r2SCANh predicts that Mg15ZnW8O40 (Cm, No. 8) has a mean atomic volume of 11.9 A^3/atom.
vdW-DF-cx gives AsTeS2 (P1, No. 1) a net magnetization of 0.00 μ_B/atom.
r2SCAN for the defects, against the other code's G0W0 band edges predicts that Ba3In2O6 (I4/mmm, No. 139) has a Fermi-level limit for hole doping measured upward from the one-shot GW valence band top of 1.00 eV and an n-type dopability limit E_C − E_F (E_C from one-shot GW) of -0.38 eV.
DFT (r2SCAN) predicts that Zn15CrHf16O48 (P1) has an incompressibility of 198 GPa.
hybrid DFT (HSE06) gives Mg2AlSbN4 (Pmn21) a formation energy of -0.67 eV/atom.
DFT (r2SCAN) predicts that eta-carbide-type Ti3Cu3O has a degree of elongation of the equilibrium particle shape of 1, a flatness of the Wulff polyhedron of 1, a mean surface energy of the equilibrium morphology of 1.969 J/m^2, an energy of formation of a 5 nm nanocrystal of -0.726 eV/atom and a sphericity of the Wulff shape of 0.98.
hybrid DFT (HSE06) gives rhombohedral NaNbO3 (R3c, No. 161) a mean atomic volume of 11.9 A^3/atom. In experiments on it, the volume is 11.93 Å³/atom (84 K, diffraction).
the study of adsorption in HSE06 (starting from r2SCAN's structures) predicts that the (11-20) 4H-SiC surface has an energy of adsorption of CO from the Heyd–Scuseria–Ernzerhof (HSE06) functional of -1.12 eV.
DFT (r2SCAN) predicts that the (100) rocksalt NdTe surface has a work function of 3.06 eV.
hybrid DFT (HSE06) gives Ga2GeO5 (Cmcm, No. 63) a formation energy of -1.81 eV/atom.
DFT (r2SCAN) gives YNiGa4 (Cmcm, No. 63) a calculated energy gap of 0.00 eV.
r2SCAN+rVV10 gives HfGeO4 (I41/a) a formation energy of -2.92 eV/atom.
DD-RSH-CAM with spin-orbit coupling predicts that CdZn2Se3 (Cc) has a calculated energy by which the lowest direct gap exceeds the band gap with the DD-RSH-CAM functional of 0.00 eV.
OFR2 gives Fe4Co (I4/mmm, No. 139) a net magnetization of 2.32 μ_B/atom.
hybrid DFT (HSE06) predicts that Lu2WO6 (P2/c, No. 13) has a mean atomic volume of 12.0 A^3/atom. Experimentally, Lu2WO6 (P2/c) has a volume of 11.96 Å³/atom (300 K, diffraction).
DFT (r2SCAN) predicts that ScZr4N4 (C2/m, No. 12) has an incompressibility of 207 GPa.
hybrid DFT (HSE06) gives K16Na16PbO3(TeO3)15 (P3, No. 143) a calculated energy gap of 3.55 eV.
DFT (r2SCAN) gives Hf3Ta2Ge3 (P63/mcm) a rigidity modulus of 69 GPa and an elastic modulus of 182 GPa.
DFT (r2SCAN) predicts that the (10-1) surface of Nd6RhTe5 (C2/m) (remark: on (10−1), with the saddle 0.66 eV below the gas) has a H2O dissociation barrier starting from the gas-phase molecule at the r2SCAN level of 0.00 eV.
r2SCAN+rVV10 predicts that Cu2InO4 (I4_1/a, No. 88) has an incompressibility of 183 GPa.
r2SCAN+U predicts that Mg24ZnNi7O32 (Pm-3m, No. 221) has a mean atomic volume of 9.2 A^3/atom.
DFT (r2SCAN) predicts that Tl2Pt2O7 pyrochlore has a rigidity modulus of 93 GPa and an elastic modulus of 242 GPa.
hybrid DFT (HSE06) gives NaV3O7 (Pnma, No. 62) a calculated energy gap of 2.38 eV.
DFT (r2SCAN) predicts that the (10-14) CaPbTe2 surface (R-3m, No. 166) has an adsorption energy of the undissociated H2 molecule with the r²SCAN meta-GGA of -0.10 eV.
DFT (r2SCAN) gives the (20-21) SmIr3B2 surface (P6/mmm, No. 191) a surface formation energy of 1.96 J/m^2.
DFT (r2SCAN) predicts that Gd12Nb3VO28 (C2/m, No. 12) has a mean atomic volume of 13.5 A^3/atom.
G0W0 with the Wannier-Mott model (from r2SCAN) gives cubic BaSnO3 (Pm-3m, No. 221) (remark: estimated for the indirect exciton, with the direct one at 3.30 eV, and with the binding by the Wannier-Mott model) a calculated G0W0+BSE optical gap of 2.84 eV. Measurements on BaSnO3 (Pm-3m) find a band gap of 3.0 eV.
DFT-PBEsol gives La3Co4Si4 (I-43m, No. 217) an incompressibility of 126 GPa.
DFT (r2SCAN) predicts that the (331) Mn2VGa surface (Fm-3m, No. 225) has a work function of 3.90 eV.
DFT (r2SCAN) predicts that Zr3AuN (Cmcm, No. 63) has a ρ of 9.17 g/cm^3, an energy relative to competing phases of -70 meV/atom, a crystal binding energy relative to isolated atoms of 6.21 eV/atom and a D(E_F) of 0.63 per eV per atom.
hybrid DFT (HSE06) gives alpha-Na2PtO3 (C2/c, No. 15) a calculated direct gap E_g^dir of 3.33 eV.
DFT (r2SCAN) gives rhombohedral In2O3 a rigidity modulus of 68 GPa and an elastic modulus of 182 GPa. Experimentally, In2O3 (phase not stated) has a Young's modulus of 160.03 GPa (film, 298 K, crystallised by plasma bombardment at -800 V bias, on glass, 30 nm indentation depth, nanoindentation).